| compound | symmetry | system | theory | remark | result | measured |
|---|---|---|---|---|---|---|
| cubic HfCoSi | F-43m | - | DFT-PBEsol | doubtful | electronic density of states near the Fermi level (within about 0.4 eV) 1.075 states/eV per atom; spin polarisation of the electronic states near the Fermi level -21.99 % | - |
| monoclinic WMoS2Se2 | Cm | atomically thin sheet, 2 layers | DFT (LDA) | doubtful | E_vac − E_CBM 4.17 eV | - |
| MgAl7 | R-3m | Au substituting for Mg, 1 in 4 | PET-MAD-S 1.6 (machine-learned potential) | - | substitution energy -1.38 eV | - |
| orthorhombic Be3ZnO4(1 1 0) surface | Amm2 | 3.9 Å film | DFT-PBEsol | - | mean nearest-neighbour distance 1.575 angstrom; film thickness (nucleus to nucleus) 3.791 angstrom; shortest interatomic distance d_min 1.462 angstrom | - |
| trigonal GaAlTe2 | P3m1 | atomically thin sheet, 2 layers | PBE+D3(BJ) | - | energy of cleavage 0.29 J m⁻² | - |
| tetragonal LaOBiTe2(1 1 0) surface | P4/nmm | 8.5 Å film | DFT-r2SCAN | - | mean nearest-neighbour distance 2.635 angstrom; film thickness (nucleus to nucleus) 7.034 angstrom; shortest interatomic distance d_min 2.258 angstrom | - |
| trigonal InGaSSe | P3m1 | As_S center (next to 3 In), 1 in 8 | revPBE+D3(BJ) | doubtful: the moment doesn't fit the electron count, so bands are partly filled on this k-mesh | total spin moment ms of the cell 0.556 μB; maximum spin magnetic moment on a single atom 0.138 μB | - |
| orthorhombic Pb2ZrTiO6(0 1 0) surface | Amm2 | 16.0 Å film | DFT (LDA) | - | calculated energy band gap 2.28 eV | - |
| WC-type NbN | P-6m2 | Ti_Nb center, 1 in 18 | DFT-PBEsol | - | electronic density of states near the Fermi level (within about 0.4 eV) 0.187 states/eV per atom | - |
| rhombohedral Ag(10-11) surface | R-3m | 9.8 Å film | DFT (LDA) | doubtful: it includes the strain energy of another functional's geometry | surface energy per unit area 1.19 J m⁻² | Ag (Fm-3m): mean surface energy = 1.14 J/m² (crystal-vapor) |
| cubic Na3CaYSe4 | P-43m | - | DFT-PBEsol | - | lattice parameter a 6.481 angstrom | - |
| orthorhombic Mo2NiB2(0 1 0) surface | - | 9.0 Å film | DFT-PBEsol | doubtful: it includes the strain energy of another functional's geometry | surface energy per unit area 3.54 J m⁻² | - |
| monoclinic Cs6InAs3 | P2_1/m | - | DFT-PBE | - | lattice parameter a 10.83 angstrom; lattice parameter b 6.463 angstrom; length of lattice vector c 12.47 angstrom; mass density 4.415 g cm⁻³; mean nearest-neighbour distance 3.283 angstrom; ∠(a, c) of the conventional cell 101.6 deg | a = 10.469, b = 6.356, c = 12.208 Å (diffraction structure determination, on the paper's own axes) |
| trigonal ZrTe2 | P-3m1 | atomically thin sheet, 1 layer | PBE+D3(BJ) | - | energy of cleavage 0.56 J m⁻² | - |
| TaNbO5 | P21/m | (010) surface, 3.8 Å film | DFT-PBEsol | - | ionization potential (IP) 6.77 eV | - |
| Fe2Ni | - | (10-10) slab, about 10 Å thick ({211} on the underlying cubic axes) | DFT (LDA) | - | electronic density of states near the Fermi level (within about 0.2 eV) 1.252 states/eV per atom; spin polarisation of the electronic states near the Fermi level -55.21 %; maximum spin magnetic moment on a single atom 2.764 μB | - |
| tetragonal WP(1 1 0) surface | I4_1md | 4.5 Å film | DFT-PBE | - | surface energy per unit area 1.83 J m⁻² | - |
| LaMg4Si3 | P4/mmm | neutral Si vacancy (9-fold site), 32-atom cell, from the pure elements | MACE-MPA-0 (machine-learned potential) | - | formation enthalpy 1.41 eV | - |
| monoclinic WMo2S6 | Cm | atomically thin sheet, 1 layer | DFT (LDA) | - | ionization potential (IP) 6.09 eV | - |
| monoclinic Nb2W2S5Se3 | Pm | - | PBE+D3(BJ) | - | formation enthalpy -0.91 eV atom⁻¹ | - |
| orthorhombic Na4PdAu3Pb4 | C222 | - | PET-OMat-S (machine-learned potential) | - | formation enthalpy -0.26 eV atom⁻¹ | - |
| vacancy-ordered double perovskite Rb2SnCl6(1 1 1) surface | Fm-3m | 5.8 Å film | DFT-r2SCAN | - | E_vac − E_CBM 3.78 eV | - |
| orthorhombic Fe2PtNi(1 1 0) surface | Pmmm | 6.3 Å film | optB88-vdW | - | electronic density of states near the Fermi level (within about 0.2 eV) 0.831 states/eV per atom; spin polarisation of the electronic states near the Fermi level -69.26 %; maximum spin magnetic moment on a single atom 2.932 μB | - |
| hexagonal CoAg | P-6m2 | - | DFT-PBE | - | electronic density of states near the Fermi level (within about 0.4 eV) 0.927 states/eV per atom; spin polarisation of the electronic states near the Fermi level -69.62 %; maximum spin magnetic moment on a single atom 1.719 μB | - |
| orthorhombic Sn2GeSi5 | Amm2 | V_Sn⁰ center (next to 4 Si), 32-atom cell, from the pure elements | DFT (LDA) | doubtful: it includes the strain energy of another functional's geometry | formation enthalpy 2.87 eV | - |
| Cu2Sb | - | (001) slab, about 12 Å thick, with As for the outermost Sb | optB88-vdW | - | electronic density of states near the Fermi level (within about 0.2 eV) 0.437 states/eV per atom | - |
| cubic MnFe3 | Pm-3m | - | MEAM (force field) | - | shear modulus (VRH average) 46.35 GPa; Young's modulus (Voigt–Reuss–Hill average) 127.1 GPa; highest phonon frequency at q = 0 for the cell used in the calculation 218.5 cm-1; ΔE_mix vs. Fm-3m Fe and Fm-3m Mn -13.65 meV/atom; Hill-averaged Poisson ratio 0.371; longitudinal sound speed in the polycrystalline material 5.397 km s⁻¹ | - |
| orthorhombic HfTi2Nb2C2N3 | Imm2 | - | DFT-PBE | doubtful: it includes the strain energy of another functional's geometry | alloy formation enthalpy from the Imm2 parent compounds Ti3Nb2C2N3 and Hf3Nb2C2N3 20.14 meV/atom | - |
| AlGa5N6 | P31m | - | GFN1-xTB (tight binding) | - | atomic volume 12.8 Å3/atom | - |
| trigonal ZnSiN2(11-20) surface | P3m1 | 7.6 Å film | MACE-MPA-0 (machine-learned potential) | - | surface energy per unit area 1.01 J m⁻² | - |
| rhombohedral BaYbPBr(11-20) surface | R3m | 4.4 Å film | HSEsol | 4f levels left out | calculated Eg^dir 1.897 eV | - |
| monoclinic Mo4S3Te5 | Cm | - | DFT (LDA) | - | calculated widest band gap in the vicinity of the Fermi level 0.489 eV; calculated ε(lowest unoccupied) − ε(highest occupied) 0.489 eV | - |